DFT results

Calculations on BaSmMn4O7 in P1, no. 1 with PBE+U yield an a of 6.463 Å, a lattice constant b of 6.485 Å and a unit-cell edge length c of 6.492 Å.
With GGA-PBE, we obtain for Fe3V2Sn3 in Ibam, no. 72 an a of 9.900 Å, a lattice constant b of 10.14 Å and a unit-cell edge length c of 5.161 Å.
Calculations on MgMnTe2 in P-4m2, no. 115 (uniaxial strain ε = +2.4% along [001]) with GGA-PBE yield an a of 4.476 Å, a unit-cell edge length c of 6.548 Å, a crystallographic density Dx of 4.234 g cm⁻³, a mean NN distance of 2.752 Å, a min. Te–1NN distance of 2.730 Å and a longest Te–neighbour distance in the first coordination sphere of 2.817 Å.
Calculations on Pd3IrPt2Ge3 in Pm, no. 6 with r2SCAN meta-GGA yield an a of 6.353 Å, a lattice constant b of 3.747 Å, a unit-cell edge length c of 6.360 Å, a crystallographic density Dx of 13.44 g cm⁻³, a mean NN distance of 2.489 Å and a lattice angle β of the conventional cell of 114.0 degrees.
With r2SCAN meta-GGA, we obtain for Nb3WO8 in P2/m, no. 10 ((001) biaxial strain, ε = -1%) an a of 4.910 Å, a lattice constant b of 2.801 Å, a unit-cell edge length c of 10.04 Å, a crystallographic density Dx of 7.103 g cm⁻³, a mean NN distance of 1.992 Å and a min. Nb–1NN distance of 1.996 Å.
Calculations on zinc orthovanadate in Cmce, no. 64 ((100) biaxial strain, ε = +0.8%) with r2SCAN meta-GGA yield an a of 6.013 Å, a lattice constant b of 11.66 Å, a unit-cell edge length c of 8.324 Å, a crystallographic density Dx of 4.850 g cm⁻³, a mean NN distance of 1.797 Å and a min. O–1NN distance of 1.703 Å. In experiments on Zn3V2O8 (Cmce), a = 6.114, b = 11.53, c = 8.301 Å (powder X-ray diffraction, on the paper's own axes). In experiments on unstrained Zn3V2O8 (Cmce), the density is 5000 kg/m³.
With GGA-PBEsol, we obtain for ordered Si3.5Ge1.5C2 in Imm2, no. 44 ((001) biaxial strain, ε = -3.6%) an a of 3.072 Å, a lattice constant b of 24.19 Å, a unit-cell edge length c of 4.998 Å, a crystallographic density Dx of 4.136 g cm⁻³, a mean NN distance of 1.981 Å and a min. C–1NN distance of 1.875 Å.
With GGA-PBEsol, we obtain for Ga7AlP3As5 in Pm, no. 6 ((001) biaxial strain, ε = -2%) an a of 6.695 Å, a lattice constant b of 3.867 Å, a unit-cell edge length c of 13.20 Å, a crystallographic density Dx of 4.846 g cm⁻³, a mean NN distance of 2.366 Å and a min. Al–1NN distance of 2.361 Å.